Computed values

When the (110) surface of SnSiGe2 (space group I-42d) (8.4 Å film, hydrogen-capped) is calculated with RPBE (remark: doubtful: it includes the strain energy of another functional's geometry), the surface energy γ relative to the bulk crystal and gas-phase H₂ is 0.331 J m-2.
When Sb₆Se₂Te₇ (space group C2/m, No. 12) is calculated with r²SCAN+D3(BJ), the mean interlayer d-spacing is 10.22 angstrom.
We ran PBEsol on Ti3Sn2Sb2 (space group C2/m) and found that its E_form is -0.26 eV per atom.
We ran MACE-MPA-0 (machine-learned potential) on Sr₄Sb₄Bi₃P (space group I4mm, No. 107) and found that its volume per atom is 34.9 A^3/atom.
We ran PBEsol on Rb-site K (site 2 of 3) in Cu1 O2 Rb3 (space group P2<sub>1</sub>/c) (1 of 12 replaced) and found that its substitution energy is -0.05 eV.
When HgZnSnSe₂S₂ (space group C2, No. 5) is calculated with PET-OMAD-S (machine-learned potential), the volume per atom is 25.2 A^3/atom.
We ran PET-OMAD-S (machine-learned potential) on the (112̄0) surface of InAl₃P₄ (space group P3m1, No. 156) (slab thickness = 9.9 Å) and found that its surface energy per unit area is 0.81 J m-2.
When the (112̄0) surface of KO₃Cl phase II (space group R3m, No. 160) (slab thickness = 11.4 Å) is calculated with r²SCAN+D3(BJ), the electron affinity (EA) is 1.00 eV.
When the (100) surface of W₃GeSi₅ (space group Fmm2, No. 42) (slab thickness = 9.1 Å) is calculated with PBE (remark: doubtful: it includes the strain energy of another functional's geometry), the surface energy per unit area is 2.15 J m-2.
When a neutral missing Si atom (Va_Si) (site 4 of 7) in VW₄Ge₃Si₇ (space group Cm, No. 8) (supercell size: 30 atoms) is calculated with PBEsol, the mean outward NN displacement Δr around the defect is -0.013 angstrom and the maximum host-atom displacement is 0.137 angstrom.
We ran PET-OMAD-S (machine-learned potential) on the (11-20) surface of Pb2TeS (space group R-3m) (6.5 Å film) and found that its surface energy per unit area is 0.56 J m-2.
When the (100) surface of Ag₂S (silver(I) sulfide) (space group Cmcm, No. 63) (slab thickness = 7.0 Å) is calculated with PBE, the electron affinity (EA) is 4.20 eV. Experimentally, Ag2S (P21/c) has an electron affinity of 3.66 eV.
We ran HSE06@PBE on MgBe2As2 (space group P-3m1) and found that its calculated lowest direct band-gap energy E_dir is 3.149 eV.
We ran HSE06@PBE on the (11-20) surface of Ba2PCl (space group R-3m) (9.1 Å film) and found that its calculated bandgap energy is 1.84 eV.
We ran PBEsol on the (101̄0) surface of Al₆C₃SeS₂ (space group P31m, No. 157) (slab thickness = 15.5 Å) and found that its ionization potential is 4.74 eV.
When TaTiSi₂ (space group Cmmm, No. 65) is calculated with PET-OMat-S (machine-learned potential), the volume per atom is 15.4 A^3/atom.
We ran PBE on a neutral missing Zr atom (v_Zr) in HfZrC₂ (space group R3̄m, No. 166) (supercell size: 28 atoms) and found that its N(E) within ~0.4 eV of E_F is 0.304 states/eV per atom.
When the (100) surface of orthorhombic perovskite lanthanum scandate (slab thickness = 8.6 Å) is calculated with B3LYP, the calculated bandgap energy is 5.16 eV. Measurements on bulk LaScO3 (Pnma) find a band gap of 6.0 eV (onset of optical conductivity).
When Cu₂AsBr (space group P3m1, No. 156) is calculated with RPBE, the N(E) within ~0.2 eV of E_F is 0.325 states/eV per atom and the avg. Fermi velocity v_F is 5.341 10⁵ m/s.
When Ga-site Mg (Mg_Ga) in GaP (gallium(III) phosphide) (space group P3m1, No. 156) (substituted fraction x = 1/18) is calculated with PBE0, the calculated largest energy gap near the Fermi level is 1.734 eV, the calculated energy separation between the highest filled and lowest empty states is 0.611 eV, the total spin moment m_s of the cell is 1 Bohr magnetons and the maximum spin magnetic moment on a single atom is 0.047 Bohr magnetons. In the lab, GaP (F-43m) shows a band gap of 2.25 eV (p-type).
We ran PET-OMat-S (machine-learned potential) on the (001) surface of Mo₂CoS₄ (space group C2/m, No. 12) (slab thickness = 10.8 Å) and found that its surface energy per unit area is 1.63 J m-2.
We ran BLYP+D3(BJ) on the (110) surface of zinc blende cadmium selenide (space group F4̄3m, No. 216) (slab thickness = 17.2 Å) and found that its surface energy per unit area is 0.61 J m-2.
We ran PBEsol+D3(BJ) on a two-dimensional crystal of Zn₂Sn₂Se₃Te₃ (space group Cm, No. 8) (1 ML) and found that its N(E) within ~0.2 eV of E_F is 0.333 states/eV per atom.
When Mg₅Zn₃ (space group Amm2, No. 38) is calculated with r2SCAN, the E_form is -0.03 eV per atom.